* Mo3NbSe8 [P-6m2]: r2SCAN+rVV10 calculated bandgap energy 0.0 eV
* K₂Li₄Ac₂BiSb₃ [Cm, No. 8]: PET-MAD-S 1.6 (machine-learned potential) mean atomic volume 31 A^3/atom
* AlTeS [P2₁/c, No. 14], [010]–[001] shear strain: +1.5%: r2SCAN meta-GGA (remark: doubtful) DOS within ~0.4 eV of EF 0.197 states/eV per atom
* Sc3CuO [Cmcm]: MACE-MPA-0 (machine-learned potential) (remark: without LO-TO splitting) maximum zone-center phonon frequency (no LO-TO splitting) 326 1/cm
* delafossite ScCuO2 [R-3m], +3% biaxial strain in the (11-20) plane: PET-MAD-S 1.6 (machine-learned potential) strain energy per atom 23.32 meV atom⁻¹, mean in-plane normal stress in the tension-positive convention 9.190 GPa
* Cs₂InCrCl₆ [Fm-3m, No. 225]: PBEsol+DMFT (remark: not the ground state) calculated bandgap energy 1.5 eV
* MnCo₂PdNi₄ [Pmmm, No. 47]: DFT-LDA (remark: doubtful) mean atomic volume 11 A^3/atom
* AgCoF₄ [Cmmm, No. 65]: DFT (PBEsol) ΔEf -1.5 eV atom⁻¹
* SrRhO₆Br [P312, No. 149]: DFT (PBEsol) (remark: doubtful) electron effective mass 1.94 mₑ
* In₃Al₃P₂Sb₃As [P1, No. 1]: HLE16 calculated lowest direct bandgap 0.764 eV
* V2Cr3Fe [R-3m]: MACE-MPA-0 (machine-learned potential) (remark: without LO-TO splitting) maximum zone-center phonon frequency (no LO-TO splitting) 296 1/cm
* A-type Y₂O₃, -3% uniaxial deformation along [11-20]: r2SCAN meta-GGA mean atomic volume 14 A^3/atom; vs experimental value: unstrained Y2O3 (Ia-3): volume = 14.89 Å³/atom (diffraction)
* C₆H₆N₄O₂ [P-1, No. 2], pressurized to 4 GPa: HSE06+D3 lattice parameter along the a axis 4.824 angstrom, unit-cell edge length b 6.770 angstrom, length of lattice vector c 9.466 angstrom, ρ_calc 1.924 g cm⁻³, mean nearest-neighbor separation 1.150 angstrom, smallest first-neighbour distance of nitrogen 1.011 angstrom; vs experimental value: C6H6N4O2 (P-1): a = 5.025, b = 7.098, c = 10.12 Å (single crystal, 153 K, single-crystal diffraction, on the paper's own axes)
* Ag₂Te₂Se [C2/m, No. 12], -4.5% (001) biaxial strain: DFT-LDA DOS within ~0.2 eV of EF 0.479 states/eV per atom
* InAl2P3 [Imm2], on the lattice of InAl2As3: HSE06@PBE calculated bandgap energy 2.1 eV
* LuPdAl [Pnma], -1.5% uniaxial strain along [001]: r2SCAN meta-GGA DOS within ~0.4 eV of EF 0.428 states/eV per atom, strain energy per atom 1.059 meV atom⁻¹, axial stress under uniaxial loading (tensile positive) -1.296 GPa
* SnSb₄Se₇ [P-3m1, No. 164]: DFT-LDA calculated bandgap energy 0.0 eV
* Co4LiIn3 [P4/mmm]: r2SCAN meta-GGA ΔEf 0.2 eV atom⁻¹
* Hf₂V₃Co [R-3m, No. 166]: r2SCAN meta-GGA lattice parameter along the a axis 5.096 angstrom, length of lattice vector c 12.34 angstrom, ρ_calc 10.21 g cm⁻³, mean nearest-neighbor separation 2.671 angstrom, smallest first-neighbour distance of hafnium 2.955 angstrom, maximum first-shell bond length around hafnium 3.112 angstrom
* Fe₂Mn₃Pt [P-3m1, No. 164], -2.4% (0001) biaxial strain: revTPSS DOS within ~0.2 eV of EF 0.686 states/eV per atom, spin polarisation of the electronic states near the Fermi level 76.55 %, largest single-site spin moment (m_max) 2.755 μ_B
* ZnCdTe₂ [P-4m2, No. 115], -3% uniaxial deformation along [110]: r2SCAN-L electron effective mass 0.10 mₑ
* AlTaN₂O [P4mm, No. 99], pressurized to 10 GPa: HSE12s+SOC calculated lowest direct bandgap 2.334 eV, harmonic mean of the directional hole effective masses 0.613 mₑ, Voigt–Reuss–Hill shear modulus 57.34 GPa, VRH Young's modulus 149.8 GPa, C11 323.5 GPa, C12 117.8 GPa
* TaVCo2 [P21/m], on the lattice of TaNbCo2: DFT (PBEsol) DOS within ~0.2 eV of EF 0.761 states/eV per atom
* CoNi₂In [I-4m2, No. 119]: PBEsol+DMFT largest long-lived d-shell local moment in the paramagnetic state 1.166 μ_B, highest instantaneous on-site magnetic moment of the d electrons 1.668 μ_B, quasiparticle mass enhancement factor m*/mb 3.086